Simulation summary

Formula & Space group & Case & Functional & Cell volume per atom [Å³/atom] & lab value \\
\hline
ordered In$_{0.75}$Ga$_{0.25}$Te$_{0.5}$Se$_{0.5}$ & R3m & - & HSE06+D3(BJ) & 29.6 & - \\
In$_2$GaP$_2$As & I$\bar{4}$m2 & (001) biaxial strain, ε = +3% & BEEF-vdW & 26.5 & - \\
Ag8TeF6 & R-3 & - & DFT-r2SCAN & 15.9 & - \\
Br & I4/m & - & DFT (LDA) & 32.0 & Br (Cmce): volume 31.89 Å³/atom (5 K, diffraction) \\
ordered TiS$_{0.5}$SeTe$_{0.5}$ & P3m1 & - & BEEF-vdW & 24.5 & - \\
L10 AuCu & P4/mmm & -2.4% uniaxial strain along [001] & DFT-HSE06 & 14.7 & unstrained AuCu (P4/mmm): volume 14.39 Å³/atom (diffraction) \\
BaBiO$_2$I & Cmcm & - & DFT-PBEsol & 24.5 & volume 24.69 Å³/atom (diffraction) \\
Ru$_2$RhNiAl$_4$ & Pmm2 & -1% strain applied along the [100] axis & DFT-PBEsol & 12.8 & - \\